Q: What does GGA-PBEsol give for Mn1 S4 Sr2 (space group #139) ((001) in-plane biaxial strain of +2.4%)?
A: The out-of-plane strain normal to (001) is -1.613 %.

Task: estimate the LDA result for cubic perovskite SrRuO₃ (remark: doubtful: it includes the strain energy of another functional's geometry).
Answer: formation energy -2.35 eV/atom

Task: estimate the PET-OMAD-S (machine-learned potential) result for Sb2 Ta1 Zn1 (space group #160).
Answer: bulk modulus B 44 GPa

Q: What does GGA-PBE give for wurtzite SnC (space group P63mc)?
A: The computed minimum direct band gap is 0.804 eV.

Task: estimate the GGA-PBE result for Cr2Nb4C3 (space group P-3m1) (on the lattice of Ta2Nb4C3).
Answer: magnetization M 0.03 μB per atom

Q: What does GGA-PBEsol give for Cu4 Ni1 (space group #166) (uniaxial ε_[0001] = +2.4%, ε⊥ = 0) (remark: doubtful)?
A: The applied uniaxial stress (σ > 0 for tension) is 7.246 GPa.

Task: estimate the GGA-PBEsol result for Mo3 N4 Nb1 (space group #10) (-1% uniaxial strain parallel to [001]).
Answer: density of states N(E) averaged over approximately EF ± 0.2 eV 0.466 states/eV per atom, strain energy 2.300 meV per atom and applied uniaxial stress (σ > 0 for tension) -7.357 GPa

Q: What does PET-OMAD-S (machine-learned potential) give for Ge1 Nb1 Si3 W1 (space group #38)?
A: The wavenumber of the lowest-lying optical phonon at the Brillouin zone centre (negative if imaginary) is 154.3 1/cm.

Q: What does GGA-PBE give for a sheet of VGe2As (-0.5% biaxial strain in its plane)?
A: The computed band gap is 0.00 eV.

Task: estimate the GGA-PBEsol result for Ca1 P2 Zn2 (space group #164) (same cell size and shape as CaZn₂As₂).
Answer: wavenumber of the lowest-lying optical phonon at the Brillouin zone centre (negative if imaginary) 79.03 1/cm

Q: What does HSE06@PBE give for ordered Cs₀.₅Rb₀.₅SrCl₃ (space group #38)?
A: The computed minimum direct band gap is 6.621 eV.

Task: estimate the MACE-MPA-0 (machine-learned potential) result for Co4AlGe3 (space group R3).
Answer: modulus of rigidity (Hill average) 91.15 GPa, Young's modulus E in the Hill approximation 232.3 GPa, elastic constant C11 313.2 GPa, elastic constant C12 117.7 GPa, elastic constant C13 101.6 GPa and elastic constant C33 281.2 GPa

Q: What does mBJ give for Al5 In1 N6 (space group #8)?
A: The computed band gap is 3.57 eV.

Experiment gives unstrained PbS (Fm-3m) a band gap of 0.41 eV (bulk).
Q: What does rVV10 give for PbS (space group Pnma) (on the lattice of SnS)?
A: The computed band gap is 0.00 eV.

Q: What does LDA give for In1 N4 V3 (space group #221) (remark: not the ground state)?
A: The magnetization M is 0.33 μB per atom.

Task: estimate the SevenNet-0 (machine-learned potential) result for ordered InGa₀.₅Al₀.₅O₃ (space group #8) ((001) in-plane biaxial strain of +1%).
Answer: strain energy 1.339 meV per atom and average in-plane normal stress (+ tensile, − compressive) 1.792 GPa

Q: What does MS2 give for a two-dimensional structure of Hf1 Nb1 S4?
A: The computed band gap is 0.00 eV.

Q: What does GFN1-xTB (tight binding) give for ZrTi5N6 (space group C2/m) (+1.2% uniaxial strain along [100])?
A: The volume per atom is 9.3 Å^3/atom.

Q: What does GFN1-xTB (tight binding) give for B2 N1 P1 (space group #187) (remark: doubtful: it relaxed to a cell whose proportions differ from the given one's by over 8%)?
A: The volume per atom is 11.7 Å^3/atom.

Q: What does GLLB-SC give for Li2TaNbO6 (space group R-3)?
A: The computed minimum direct band gap is 5.441 eV.

Q: What does GGA-PBE give for ordered Sn₀.₂₅Ge₀.₂₅Si₀.₅O₂ (space group #5) ((010) in-plane biaxial strain of -1%)?
A: The strain energy is 0.674 meV per atom and the average in-plane normal stress (+ tensile, − compressive) is -0.391 GPa.

Task: estimate the PBE+D3(BJ) result for S3 Se3 Ti2 Zr1 (space group #156).
Answer: ρ_calc 4.694 g/cc, nearest-neighbor distance averaged over all atoms 2.519 angstrom, unit-cell edge length a 3.513 angstrom, cell length c 17.22 angstrom and average of the 6 shortest interatomic distances from the Ti site 2.496 angstrom

Measurements on Ge1 Mg1 O3 (Pbca) find an optical gap of 5.68 eV (polycrystal, 295 K, diffuse reflectance).
Q: What does B3LYP give for Ge1 Mg1 O3 (space group #99)?
A: The computed band gap is 3.41 eV.

Q: What does GGA-PBE give for La2CoFeO6 (space group P4/mmm)?
A: The density of states N(E) averaged over approximately EF ± 0.2 eV is 0.549 states/eV per atom, the spin polarization near the Fermi level is -67.17 % and the maximum atom-resolved spin moment is 2.838 Bohr magnetons.